{"formula": "CdMn3Te4", "sg": "P-3m1", "case": "at a pressure of 1.5 GPa", "xc": "PBEsol", "magnetic moment per atom [Bohr magnetons per atom]": 0.61}
{"formula": "ZrO2", "sg": "Pca21", "case": "(001)-plane biaxial strain: -0.5%", "xc": "rigid-ion Morse (force field)", "atomic volume [Å3/atom]": 11.3, "experiment": "unstrained ZrO2 (Pca21): volume = 11.28 Å³/atom (diffraction)"}
{"formula": "Cd2Sb2Te5", "sg": "P-3m1", "xc": "PET-OMat-S+D3(BJ) (machine-learned potential)", "remark": "without LO-TO splitting", "highest Γ-point phonon frequency [cm-1]": 163}
{"formula": "ordered NiSi0.25Ge0.75", "sg": "I4mm", "xc": "MACE-MPA-0 (machine-learned potential)", "second-order elastic constant C44 [GPa]": 56.93, "Poisson's ratio (Voigt–Reuss–Hill average)": 0.362, "longitudinal acoustic velocity (polycrystalline average) [km s⁻¹]": 5.047, "polycrystalline transverse sound velocity [km s⁻¹]": 2.345, "θD^el [K]": 336.0}
{"formula": "TiCoSi", "sg": "P-62m", "case": "+1.5% strain applied along the [0001] axis", "xc": "rSCAN", "density of electronic states g(E) within roughly 0.2 eV on either side of the Fermi level [states/eV per atom]": 0.626}
{"formula": "HfSiO4", "sg": "P-3m1", "xc": "PBEsol", "calculated smallest direct gap [eV]": 3.966}
{"formula": "Se2S", "sg": "C2", "xc": "r²SCAN+rVV10", "calculated smallest direct gap [eV]": 1.649}
{"formula": "TaTiV2O8", "sg": "Cm", "xc": "MACE-MPA-0 (machine-learned potential)", "Hill shear modulus [GPa]": 52.62, "polycrystalline Young's modulus (Hill) [GPa]": 141.3}